{"compound": "orthorhombic NiTiSi", "method": "PBEsol", "V/N [Å^3/atom]": 12.8, "experimental value": "volume = 13.19 Å³/atom (diffraction)"}
{"compound": "RbHS", "space_group": "R3m", "system": "neutral interstitial Rb, cell size N_atoms = 36", "method": "RS-DDH", "theoretical widest DOS gap near the Fermi level EF [eV]": 3.784, "largest local magnetic moment (spin contribution) [Bohr magnetons]": 0.087}
{"compound": "AuVHf2C", "space_group": "P4/mmm", "system": "neutral missing vanadium atom, cell size N_atoms = 30", "method": "r2SCAN", "average outward displacement of the defect's nearest neighbors [Å]": -0.036, "maximum host-atom displacement [Å]": 0.057}
{"compound": "PdPt2Ti2", "space_group": "P4/mbm", "system": "(100) face, 7.3 Å thick film", "method": "r2SCAN+SOC", "WF [eV]": 4.42}
{"compound": "A15 AlMo3", "space_group": "Pm-3n", "method": "PBEsol", "density of states within about 0.4 eV of the Fermi energy [states/eV per atom]": 0.437}
{"compound": "Mo2CSi", "space_group": "P-6m2", "system": "V substituting for Mo, 1 in 18", "method": "HSE06", "density of states within about 0.4 eV of the Fermi energy [states/eV per atom]": 0.376}
{"compound": "YF3", "space_group": "P-3c1", "system": "(0001) surface, 3.5 Å film", "method": "HSE06", "mean nearest-neighbour distance [Å]": 2.264, "film thickness measured between the outermost atomic centers [Å]": 2.206, "min. internuclear distance [Å]": 2.216}
{"compound": "ZrNCl", "system": "C dopant on a N site in a sheet, 1/8 substitution", "method": "PBEsol", "remark": "doubtful", "net spin magnetic moment per cell [Bohr magnetons]": 0.110, "largest local magnetic moment (spin contribution) [Bohr magnetons]": 0.037}